Simulation summary

PBEsol predicts that Al₃Sc₂SiGe [P1̄] (P-1 order with 0% unlike pairs) has a V/N of 17.0 A^3/atom.

PBEsol predicts that NbAu2 [Fd-3m] has a V/N of 17.6 A^3/atom. In experiments on NbAu2 (P6/mmm), the volume is 16.69 Å³/atom (diffraction).

r2SCAN predicts that Pt₃Fe₄Mn [Pm] has a ΔH_f of -0.21 eV/atom.

HSE06 predicts that NbTlBa₂O₆ [R3̄] has a ΔH_f of -2.41 eV/atom.

HSE06 gives Ni₃W [Pm3̄n] a V/N of 11.7 A^3/atom.

r2SCAN+SOC gives PbZrO₃ (lead(II) zirconate) [Amm2] (+1.5% uniaxial strain along [001], other dimensions held) a directional harmonic mean hole mass ⟨1/m_h*⟩⁻¹ of 0.632 m_e, a strain energy of 1.782 meV per atom and a uniaxial stress σ (positive in tension) of 2.535 GPa.

HSE06 predicts that OsGa2 [Fddd] has a calculated bandgap energy of 1.31 eV.

HSE06 gives PbZn₄Au₅ [P4/mmm] (remark: doubtful: it includes the strain energy of another functional's geometry) a ΔH_f of -0.19 eV/atom.

r2SCAN+D3(BJ) gives CHN₅O₃ [Cc] (-1.6% uniaxial strain along [001]) a calculated smallest direct gap of 3.520 eV.

SCAN+rVV10 gives AgPt₆Sc [P4/mmm] a V/N of 15.1 A^3/atom.

optB86b-vdW predicts that LiCu3 [Pm-3m] has a ΔH_f of -0.02 eV/atom.

r2SCAN+D4 gives C4H20B4Cl2N2O6 [P-1] (at 1 GPa) a V/N of 8.7 A^3/atom.

r2SCAN+D4 predicts that C₁₂H₁₀CuN₁₂ [P1̄] (-1.5% biaxial strain in the (001) plane) (remark: doubtful) has a directional harmonic mean hole mass ⟨1/m_h*⟩⁻¹ of 4.059 m_e.

PBEsol predicts that Mn5Al3 [I4/mcm] has a V/N of 12.6 A^3/atom.

PBE+U gives Al₄GaGd₁₅ [R3] a largest local spin magnetic moment μ_spin of 7.220 μ_B.

HSE06+D3 gives C6H5FN2 [P-1] (at 4 GPa) (remark: doubtful) an electron band mass of 4.27 m_e.